DFT results

Formula	Symmetry	System	Functional	Remark	Result	experiment
Zr<sub>2</sub>SrBaO<sub>6</sub>	Amm2, #38	(010) plane strained biaxially by +1.5%	PBE	-	atomic volume 15.2 Å^3/atom	-
TiMoS4	P-6m2	-	GFN1-xTB (tight binding)	doubtful: it relaxed to a cell whose proportions differ from the given one's by over 8%	lowest zone-centre optic mode frequency (negative when imaginary) 17.69 cm-1	-
h-FeYO<sub>3</sub>	P6<sub>3</sub>/mmc, #194	ferromagnetic (0001) sheets with alternating magnetization	r²SCAN	-	mass per unit volume 5.064 g/cm³; average nearest-neighbor distance ⟨d<sub>NN</sub>⟩ 2.014 Å	FeYO3 (perovskite, Pnma): density 5.667 g/cm³ (from unit-cell volume)
Ru<sub>2</sub>MoTi	P4/mmm, #123	-	LDA	-	average DOS within approximately ±0.2 eV of the Fermi level 0.783 states/eV per atom; mean magnitude of the group velocity on the Fermi surface 4.222 10⁵ m/s	-
Pb2TiHfO6	Amm2	at 6 GPa	PBEsol	-	atomic volume 12.7 Å^3/atom	-
Ti2PtNiGe2	P-4m2	-	r²SCAN	-	ΔH<sub>f</sub> -0.85 eV per atom	-
ordered W<sub>0.5</sub>Mo<sub>0.5</sub>O<sub>3</sub>	-	nanosheet, biaxial in-plane strain ε = -2%	HSE06	-	calculated E<sub>g</sub> 2.18 eV	-
Ga<sub>2</sub>Ge<sub>2</sub>Te<sub>5</sub>	P-3m1, #164	-	LDA	doubtful: it includes the strain energy of another functional's geometry	ΔH<sub>f</sub> -0.08 eV per atom	-
ordered Mg<sub>0.2</sub>Zn<sub>0.8</sub>Se	R3m, #160	-	PBE	-	conduction-band effective mass 0.11 m0	-
ordered MgS<sub>0.5</sub>Te<sub>0.5</sub>	P4/mmm, #123	4 GPa	GLLB-SC	doubtful	m<sub>h</sub>* (harmonic average over directions) 0.416 m0	-
ordered Mg<sub>0.25</sub>Zn<sub>0.75</sub>O	Cm, #8	7.5 GPa	LDA	-	atomic volume 10.9 Å^3/atom	-
Li2CuTlAs2	R3m	at 10 GPa	PBEsol	-	atomic volume 16.4 Å^3/atom	-
TiMg	Pm-3m	-	EAM (force field)	-	elastic constant C<sub>11</sub> 92.00 GPa; elastic constant C<sub>12</sub> 108.4 GPa; elastic constant C<sub>44</sub> 70.60 GPa	-
Y2GeSiO7	Pm	+2% biaxial strain in the (001) plane	HSE06@PBE	-	calculated E<sub>g</sub> 5.88 eV	-
GaSc<sub>2</sub>N<sub>3</sub>	P-3m1, #164	(0001) plane strained biaxially by +1%	PBE	-	static k value 56.4	-
NaCl-type NaBr	-	under uniaxial strain of +2% in the [001] direction	SevenNet-0 (machine-learned potential)	-	atomic volume 27.7 Å^3/atom	unstrained NaBr (Fm-3m): volume 26.64 Å³/atom (diffraction)
tetragonal WSi<sub>2</sub>	I4/mmm, #139	-	PET-OMAD-S (machine-learned potential)	-	lowest zone-centre optic mode frequency (negative when imaginary) 257.7 cm-1	-
ordered Ta<sub>0.5</sub>Nb<sub>0.5</sub>O<sub>2</sub>	P2<sub>1</sub>/c, #14	-	MACE-MPA-0 (machine-learned potential)	without LO-TO splitting	maximum zone-center phonon frequency (no LO-TO splitting) 638 cm-1	-
CrMoC<sub>2</sub>	P6<sub>3</sub>/mmc, #194	(0001) plane strained biaxially by -2%	PBEsol	-	lattice parameter along the a axis 2.738 Å; lattice parameter c 10.98 Å; mass per unit volume 8.012 g/cm³; average nearest-neighbor distance ⟨d<sub>NN</sub>⟩ 2.057 Å; d<sub>min</sub>(Cr–first shell) 2.018 Å; longest center-to-vertex distance in the Cr coordination polyhedron 2.018 Å	-
PtRu<sub>3</sub>	Imm2, #44	-	PBEsol	-	atomic volume 13.7 Å^3/atom	-
stishovite (SiO2)	P42/mnm	-	PBE+D3(BJ)	-	atomic volume 7.9 Å^3/atom	volume 7.75 Å³/atom (diffraction)
CsCl-type ZnLa	Pm-3m, #221	(111) plane strained biaxially by -2%	PBE	without LO-TO splitting	maximum zone-center phonon frequency (no LO-TO splitting) 126 cm-1	-
YScInN3	Imm2	-	PBEsol	-	static k value 52.9	-
layered perovskite MoSr<sub>2</sub>O<sub>4</sub>	-	(001) plane strained biaxially by -3%	PET-OMAD-S (machine-learned potential)	-	strain energy per atom 27.26 meV atom⁻¹; ⟨σ<sub>∥</sub>⟩ (tension positive) -11.52 GPa	-
PbF2	Fm-3m	-	PBE	-	atomic volume 17.9 Å^3/atom	volume 18.02 Å³/atom (diffraction)
SnK<sub>4</sub>S<sub>4</sub>	P-43m, #215	-	PBE	-	atomic volume 31.5 Å^3/atom	-
AlTi	Cmmm, #65	-	r²SCAN	-	calculated E<sub>g</sub> 0.00 eV	AlTi (P4/mmm): band gap 0 eV (metallic, no gap)
AlGa<sub>2</sub>NAs<sub>2</sub>	P3m1, #156	(0001) plane strained biaxially by -0.75%	TPSS	-	average DOS within approximately ±0.2 eV of the Fermi level 0.103 states/eV per atom	-
Ti<sub>3</sub>NbSi<sub>4</sub>	Pmmm, #47	-	SCAN	doubtful: it includes the strain energy of another functional's geometry	ΔH<sub>f</sub> -0.49 eV per atom	-
Al<sub>3</sub>Cu<sub>2</sub>	P-3m1, #164	(0001) plane strained biaxially by -0.8%	PBEsol	-	average DOS within approximately ±0.2 eV of the Fermi level 0.243 states/eV per atom; strain energy per atom 1.600 meV atom⁻¹; ⟨σ<sub>∥</sub>⟩ (tension positive) -2.217 GPa	-
ordered CdSe<sub>0.75</sub>Te<sub>0.25</sub>	P3m1, #156	-	Stillinger-Weber (force field)	-	elastic constant C<sub>44</sub> 25.32 GPa; Poisson's ratio (Hill) 0.270; polycrystalline longitudinal sound velocity 3.838 km/s; transverse sound velocity v<sub>t</sub> of the polycrystalline aggregate 2.154 km/s; Debye characteristic temperature from elastic data 231.8 K	-
MgB<sub>2</sub>TiO<sub>6</sub>	R-3, #148	+1.6% equibiaxial strain in (11-20), other strain components zero	PBE	-	calculated minimum direct band gap 2.767 eV	-